Simulation summary

| crystal | symmetry | system | method | remark | cell volume per atom [Å³/atom] | experimental value |
|---|---|---|---|---|---|---|
| cubic SnCa₃S | Pm3̄m, cubic | - | PET-OMAD-S (machine-learned potential) | - | 28.9 | - |
| monoclinic MnCrB₈ | C2/m, monoclinic | uniaxially strained by -1.2% along [100] | MACE-MPA-0 (machine-learned potential) | - | 7.4 | - |
| trigonal AlInPAs | P3m1, trigonal | - | SevenNet-0+D3(BJ) (machine-learned potential) | - | 24.1 | - |
| 1H-AlCaSi | - | (0001)-plane biaxial strain: +1% | DFT-r2SCAN | - | 22.7 | - |
| hexagonal Li₂CSe₃ | P6₃/mcm, hexagonal | - | MACE-MPA-0 (machine-learned potential) | doubtful: it relaxed to a cell whose proportions differ from the given one's by over 8% | 19.2 | - |
| rhombohedral SnMg₂SiO₆ | R3, rhombohedral | (101̄0)-plane biaxial strain: +0.75% | DFT-PBE | - | 10.4 | - |
| HfZr4O10 | R-3m | at 6 GPa | SevenNet-l3i5 (machine-learned potential) | - | 11.0 | - |
| tetragonal Pd₂LaSb₂ | P4/nmm, tetragonal | (100)-plane biaxial strain: -0.5% | MACE-MPA-0 (machine-learned potential) | - | 23.2 | - |
| GeSi3 | R3m | +1.5% biaxial strain in the (0001) plane | DFT-PBEsol | - | 21.6 | - |
| monoclinic Al₆FeMo | C2/m, monoclinic | - | DFT (LDA) | - | 13.6 | - |
| CoPt | Pm-3m | - | DFT-PBEsol | - | 13.1 | CoPt (P4/mmm): volume = 13.34 Å³/atom (diffraction) |
| orthorhombic nickel antimonide (NiSb) | Cmcm, orthorhombic | - | PET-OMat-S (machine-learned potential) | - | 17.5 | NiSb (P63/mmc): volume = 17.28 Å³/atom (diffraction) |
| tetragonal Zn₄CdTe₅ | I4̄m2, tetragonal | - | PET-OMAD-S (machine-learned potential) | - | 29.2 | - |
| GeP2Te4 | I-4m2 | - | PET-OMat-S (machine-learned potential) | - | 26.6 | - |
| WMoO6 | P4mm | - | DFT-PBEsol | - | 13.9 | - |
| cubic aluminum nitride (AlN) | F4̄3m, cubic | (110)-plane biaxial strain: +1.6% | MEAM (force field) | - | 10.6 | unstrained AlN (P63mc): volume = 10.43 Å³/atom (diffraction) |
| orthorhombic SnCdCs₂Br₅Cl | Amm2, orthorhombic | - | DFT-PBEsol | - | 34.9 | - |
| tetragonal ZnCdC₄N₄S₄ | I4̄, tetragonal | - | DFT-PBEsol | - | 20.3 | - |
| trigonal NbZr₂O₆ | P3̄m1, trigonal | - | DFT-PBE | - | 10.9 | - |
| Pb3HfNb2O9 | Cmmm | +1% uniaxial strain along [010] | SevenNet-0 (machine-learned potential) | - | 14.1 | - |
| orthorhombic InAgSeTe | I2₁2₁2₁, orthorhombic | - | PET-OMAD-S (machine-learned potential) | - | 30.1 | - |
| diamond cubic silicon | - | - | DFT-PBEsol | - | 20.1 | volume = 20.02 Å³/atom (diffraction) |
| trigonal Cu₂SSe | P3m1, trigonal | uniaxially strained by -0.75% along [0001] | MACE-MPA-0 (machine-learned potential) | - | 18.6 | - |
| Na2TiWO6 | R3 | - | DFT-PBE | - | 11.6 | - |